According to DFT-PBE, a 2D sheet of orthorhombic GeS (1 layer) has an electron affinity of 3.30 eV. Measurements on GeS (Pnma) find an electron affinity of 4.11 eV (photoemission ionisation energy minus band gap).
At the DFT-PBE level, the (100) surface of monoclinic InGaO3 [C2/m] (12.9 Å film) shows a calculated minimum direct band gap of 1.712 eV. Experiment gives bulk InGaO3 (β-Ga2O3 type, C2/m) a band gap of 3.3 eV (approximate).
At the DFT (LDA) level, MgZnF$_{4}$ (1 0 0) [Cmmm, orthorhombic] (9.7 Å film) shows a surface energy per unit area of 0.73 J/m^2.
At the DFT (LDA) level, the Pb$_{Se}^{0}$ defect in a sheet of SnPbSSe (36-atom cell) shows a thickness between the outermost atoms of 3.767 Å, a mean radial displacement of the defect's first coordination shell (positive outward) of -0.084 Å and a greatest distance moved by any host atom of 0.379 Å.